Calculated properties

SnBr2I2 [C2/c]
functional: r²SCAN0
computed direct gap Eg,dir: 4.031 eV

orthorhombic BaP2O4H4 [Ccce], ε_[001] = +0.5%, uniaxial
functional: GW (G0W0 from PBEsol)
computed direct gap Eg,dir: 7.680 eV

cubic lanthanum stannate [Fd-3m]
functional: SCAN
computed direct gap Eg,dir: 3.515 eV
experiment: optical gap 3.93 eV (cubic, hydrothermal powder, 13 nm crystallites, from absorption edge, UV-vis diffuse reflectance)

marcasite FeS2 [Pnnm], +1.2% uniaxial strain along [010]
functional: DFT-HSE06
computed direct gap Eg,dir: 2.637 eV

C10H4Cl2N2S [P-1], at 6 GPa
functional: GW (G0W0 from r²SCAN)
computed direct gap Eg,dir: 2.494 eV

cubic krypton [Im-3m]
functional: DFT (LDA)
computed direct gap Eg,dir: 6.814 eV
experiment: Kr (solid, Fm-3m): band gap 11.6 eV (single crystal)

trigonal Cd3Zn5S6Te2 [P3m1]
functional: DFT-r2SCAN
computed direct gap Eg,dir: 0.733 eV

YTaN2O [P21/c]
functional: DFT-r2SCAN
computed direct gap Eg,dir: 2.271 eV
experiment: YTaN2O (alloy, Pnma): band gap 2.1 eV (diffuse reflectance)

monoclinic Pt2Ge2TeSe [P21], ε_[010] = -1%, uniaxial
functional: rMS-RPBEl
computed direct gap Eg,dir: 0.807 eV

monoclinic Si3GeC6 [Cm], ε_[100] = -2.4%, uniaxial
functional: DFT-HSE06
computed direct gap Eg,dir: 2.085 eV
median photon energy hν for optical transitions: 8.140 eV

trigonal InGa7Te2Se6 [P3m1], under 6 GPa
functional: HSE06+D3(BJ)
computed direct gap Eg,dir: 0.900 eV

orthorhombic SrAg2GeS4 [Pmn21], +1.5% (100) biaxial strain
functional: DFT-r2SCAN
computed direct gap Eg,dir: 1.983 eV

GeSiO4 [Fdd2]
functional: DFT-HSE06
computed direct gap Eg,dir: 6.443 eV

rhombohedral In3Ga4P4As3 [R3m], -1.5% (0001) biaxial strain
functional: DFT-HSE06
remark: doubtful: the cell may not be fully relaxed
computed direct gap Eg,dir: 1.021 eV

thortveitite-type indium germanate [C2/m], -2.4% (100) biaxial strain
functional: DFT-HSE06
computed direct gap Eg,dir: 4.019 eV
elastic strain energy: 10.00 meV atom⁻¹
mean in-plane stress (negative in compression): -4.936 GPa
experiment: unstrained In2Ge2O7 (C2/m): band gap 4.43 eV

C10H6Ga2F4N4 [C2/m]
functional: rVV10
computed direct gap Eg,dir: 3.714 eV

orthorhombic intermetallic Ba2ZnBi2 [Cmc21], lattice fixed to that of Ba2CdBi2
functional: DFT-HSE06
computed direct gap Eg,dir: 0.278 eV

Ag2AlGaS4 [I-4]
functional: PBEsol+D3
computed direct gap Eg,dir: 1.644 eV

rhombohedral RbCoS2 (rubidium cobalt sulfide) [R-3m]
functional: DFT-HSE06
computed direct gap Eg,dir: 2.201 eV

monoclinic Ge2H12B2N2 [P21/c], under 2 GPa
functional: DFT-HSE06
computed direct gap Eg,dir: 4.710 eV

trigonal Ca3Cu2Hg2P4 (calcium copper mercury phosphide) [P-3m1]
functional: DFT (LDA)
remark: doubtful: the gap is so narrow that the bands may be crossed or inverted
computed direct gap Eg,dir: 0.163 eV

monoclinic HfZrSi4C6 [Cm], +1% (001) biaxial strain
functional: TASK
computed direct gap Eg,dir: 0.930 eV

monoclinic CuNCO [P21/m], -1.5% (001) biaxial strain
functional: r²SCAN+D3(BJ)
computed direct gap Eg,dir: 3.011 eV

orthorhombic carbon [Cmcm]
functional: DFT-r2SCAN
computed direct gap Eg,dir: 3.745 eV
experiment: C (Fd-3m): smallest direct gap 7.3 eV (ultraviolet reflectance with Kramers-Kronig analysis)

tetragonal Cd4SSeTe2 [I-42m]
functional: DFT-PBEsol
computed direct gap Eg,dir: 0.451 eV

MoO3 [Cmcm], +0.5% uniaxial strain along [010]
functional: DFT-HSE06
computed direct gap Eg,dir: 1.923 eV
experiment: MoO3 (orthorhombic alpha-MoO3, Pnma): smallest direct gap 3.2 eV (nanostructure, diffuse reflectance spectroscopy)

wurtzite-derived Mg2PN3, ε_[010] = -1.2%, uniaxial
functional: RS-DDH
computed direct gap Eg,dir: 6.505 eV

tetragonal Be2SeS [P-4m2]
functional: DFT-HSE06
computed direct gap Eg,dir: 3.676 eV

CdZn4S2Se3 [R3m], +1.2% biaxial strain in the (0001) plane
functional: DFT-PBEsol
computed direct gap Eg,dir: 1.184 eV

triclinic C16H4F10N4 [P-1], under 4 GPa
functional: mBEEF
computed direct gap Eg,dir: 2.271 eV

rhombohedral Y2AsPO6 [R3m], lattice fixed to that of Sc2AsPO6
functional: LMBJ
computed direct gap Eg,dir: 5.616 eV

triclinic KGaBr6 (potassium gallium bromide) [P1]
functional: HSEsol
computed direct gap Eg,dir: 3.401 eV